Formula  Space group  System  Method  Remark  Result  expt.
AgBaTe<sub>3</sub>Y  Cmcm, #63  -  DFT-r2SCAN  -  bulk modulus B<sub>0</sub> 38 GPa  -
InLaLi  P6<sub>3</sub>/mmc, #194  -  PET-MAD-S 1.6 (machine-learned potential)  -  formation enthalpy -0.46 eV/atom  -
K2CuAuCl6  I4/mmm  -  DFT-HSE06  -  computed E<sub>g</sub> (direct) 0.712 eV  -
C<sub>10</sub>H<sub>4</sub>Br<sub>2</sub>N<sub>4</sub>S<sub>4</sub>  P2<sub>1</sub>/c, #14  -  TM  doubtful: it includes the strain energy of another functional's geometry  formation enthalpy 0.16 eV/atom  -
CaTiF5  C2/c  -  DFT-HSE06  -  volume per atom 15.1 Å^3/atom  volume 14.94 Å³/atom (293 K, diffraction)
RuW<sub>2</sub>  P-3m1, #164  -  DFT-r2SCAN  -  elastic modulus C<sub>33</sub> 491.7 GPa; elastic modulus C<sub>44</sub> 86.74 GPa; ν<sub>H</sub> 0.374; longitudinal acoustic velocity (polycrystalline average) 4.986 km/s; transverse wave speed c<sub>T</sub> in a polycrystalline solid 2.238 km/s; Debye temperature from elastic constants 303.0 K  -
Cs<sub>6</sub>NbPo<sub>8</sub>Ta  P-43m, #215  -  DFT-PBEsol  -  computed E<sub>g</sub> (direct) 1.144 eV  -
Al<sub>8</sub>Cu<sub>2</sub>W  C2/m, #12  -  PET-MAD-S 1.6 (machine-learned potential)  without LO-TO splitting  highest Γ-point phonon frequency 391 1/cm  -
CaY2ZrO6  R3  +6.75% shear strain between [0001] and [11-20]  DFT-r2SCAN  doubtful  electron band mass 1.79 m0  -
PtNiAl2  P4/mmm  P4/mmm order with 67% unlike pairs  DFT-r2SCAN  -  mass density 9.682 g/cm³; average nearest-neighbor distance ⟨d<sub>NN</sub>⟩ 2.580 angstrom  -
α-cristobalite GeO<sub>2</sub>  P4<sub>1</sub>2<sub>1</sub>2, #92  -  DFT-r2SCAN  -  formation enthalpy -1.77 eV/atom  GeO2 (quartz type, P3121): formation enthalpy -131.7 kcal/mol
Bi<sub>2</sub>CuGe  I-42d, #122  -  DFT-PBEsol  -  computed E<sub>gap</sub> 0.00 eV  -
Ag<sub>2</sub>Cu<sub>9</sub>Ni<sub>3</sub>Zn  Cm, #8  -  HISS  -  computed E<sub>gap</sub> 0.00 eV  -
BePb<sub>3</sub>S<sub>2</sub>Se<sub>2</sub>  R3m, #160  -  PET-OMAD-S (machine-learned potential)  without LO-TO splitting  highest Γ-point phonon frequency 402 1/cm  -
AgCu<sub>4</sub>Pd  F-43m, #216  -  PBEsol+SOC  -  electronic DOS in a window of about ±0.2 eV centered on the Fermi energy 0.411 states/eV per atom  -
O<sub>6</sub>RuSrTe  P-31m, #162  -  N12  -  formation enthalpy -1.41 eV/atom  -
AsGaIn<sub>4</sub>Sb<sub>4</sub>  Imm2, #44  +1.6% (001) biaxial strain  SOGGA  -  average in-plane stress (σ<sub>xx</sub> + σ<sub>yy</sub>)/2 (tensile > 0) 0.934 GPa  -
LaSi<sub>2</sub>SrZn<sub>2</sub>  Pmma, #51  -  r2SCAN+rVV10  doubtful: it includes the strain energy of another functional's geometry  formation enthalpy -0.61 eV/atom  -
Mo<sub>3</sub>Te<sub>8</sub>W  Imm2, #44  -0.75% (010) biaxial strain  r2SCAN+rVV10  -  volume per atom 25.5 Å^3/atom  -
gamma-GaSe  R3m, #160  +0.5% [11-20] uniaxial strain  r2SCAN+D3(BJ)  -  volume per atom 24.6 Å^3/atom  unstrained GaSe (P63/mmc): volume 24.24 Å³/atom (diffraction)
As<sub>2</sub>In<sub>2</sub>ORb<sub>2</sub>  C2/m, #12  -  DFT-PBEsol  -  formation enthalpy -0.75 eV/atom  -
CdMnNi<sub>2</sub>  I4/mmm, #139  -  DFT (LDA)  -  MAE density (easy axis if positive) 0.035 MJ/m³; orbital part of the moment on the most strongly magnetic element 0.020 μ_B; ν<sub>H</sub> 0.333; longitudinal acoustic velocity (polycrystalline average) 5.282 km/s; transverse wave speed c<sub>T</sub> in a polycrystalline solid 2.643 km/s; Debye temperature from elastic constants 381.0 K  -
AsFO<sub>4</sub>Sn  C2/m, #12  -  HSE06+BSE  -  lowest direct exciton binding energy 0.884 eV; RI at 589 nm (incl. excitons) 1.788  -
Cu3AuZn  C2/c  -  DFT-r2SCAN  -  formation enthalpy -0.08 eV/atom  -